Computed values

- sederholmite (nickel selenide): RPBE density of states within about 0.2 eV of the Fermi level 0.685 states/eV per atom
- MoVC (P3m1), on the lattice of TaVC: optB86b-vdW density of states within about 0.2 eV of the Fermi level 0.546 states/eV per atom, mean Fermi velocity 4.214 10⁵ m/s
- Au2Ba (P6/mmm): r²SCAN density of states within about 0.2 eV of the Fermi level 0.285 states/eV per atom, mean Fermi velocity 7.402 10⁵ m/s
- aluminum (Fm-3m), -1% [110] uniaxial strain: RPBE density of states within about 0.2 eV of the Fermi level 0.388 states/eV per atom, mean Fermi velocity 14.91 10⁵ m/s, Drude plasma energy (mean over directions) 12.35 eV, resistivity times mean free path, ρλ (mean over directions) 5.100 10⁻¹⁶ Ω m², energy relative to the unstrained cell 0.778 meV/atom, uniaxial stress, positive in tension -1.245 GPa; vs expt.: unstrained Al (Fm-3m): plasma energy = 14.76 eV (Drude parameter), product of resistivity and mean free path = 7.6 10⁻¹⁶ Ω m² (single crystal, by Fuchs' model, residual resistivity against thickness)
- Ca3NSi (Pm-3m), keeping the Ca3GeN lattice: PW91 density of states within about 0.2 eV of the Fermi level 0.760 states/eV per atom
- AuCu3-type YIn3 (Pm-3m): WC density of states within about 0.2 eV of the Fermi level 0.441 states/eV per atom, mean Fermi velocity 7.295 10⁵ m/s
- ZrC (Fm-3m), on the lattice of TiC: GGA-PBEsol density of states within about 0.2 eV of the Fermi level 0.125 states/eV per atom, Drude plasma energy (mean over directions) 3.936 eV, resistivity times mean free path, ρλ (mean over directions) 22.89 10⁻¹⁶ Ω m²
- D022 niobium trialuminide, pressurized to 10 GPa: GGA-PBEsol (remark: doubtful) density of states within about 0.2 eV of the Fermi level 0.120 states/eV per atom, resistivity times mean free path, ρλ (along c) 82.45 10⁻¹⁶ Ω m²
- CsCl-type CuY: r²SCAN density of states within about 0.2 eV of the Fermi level 0.559 states/eV per atom, mean Fermi velocity 6.173 10⁵ m/s, Drude plasma energy (mean over directions) 5.339 eV, resistivity times mean free path, ρλ (mean over directions) 11.31 10⁻¹⁶ Ω m²
- LiPSn (P4/nmm): RPBE+D3 density of states within about 0.2 eV of the Fermi level 0.447 states/eV per atom
- AsBMo2 (P-6m2): GGA-PBE density of states within about 0.2 eV of the Fermi level 0.377 states/eV per atom, mean Fermi velocity 4.350 10⁵ m/s
- TaZn2 (Fd-3m): r²SCAN density of states within about 0.2 eV of the Fermi level 0.384 states/eV per atom